* LaBN$_2$ (R$\bar{3}$m): PBE0 E$_g$^PBE0 4.49 eV
* La2MgZrO6 (P21/c): PBE0 E$_g$^PBE0 6.70 eV
* Sr$_2$GeO$_4$ (strontium orthogermanate) (P2$_1$/c): PBE0 E$_g$^PBE0 6.25 eV
* sodium barium iodide NaBaI$_3$ (Pnma): PBE0 E$_g$^PBE0 5.52 eV
* ScOCl (scandium oxide chloride) (Pmmn): PBE0 E$_g$^PBE0 6.76 eV
* Sr2ClF3 (P-3m1): PBE0 E$_g$^PBE0 8.30 eV
* ZnPt(CN)$_4$ (zinc platinocyanide) (P4$_2$/mcm): PBE0 E$_g$^PBE0 6.29 eV
* LaB$_3$C$_3$ clathrate: PBE0 E$_g$^PBE0 1.98 eV
* CsIn(CO$_3$)$_2$ (C2/c): PBE0 E$_g$^PBE0 6.29 eV
* CsTlC4O4 (Cm): PBE0 E$_g$^PBE0 4.38 eV
* RbGaGe2O6 (C2221): PBE0 E$_g$^PBE0 5.86 eV
* 2H-cadmium diiodide (P$\bar{3}$m1): PBE0 E$_g$^PBE0 3.96 eV [expt.: band gap = 3.48 eV (an indirect gap, at 77 K, by optical absorption, on a single crystal)]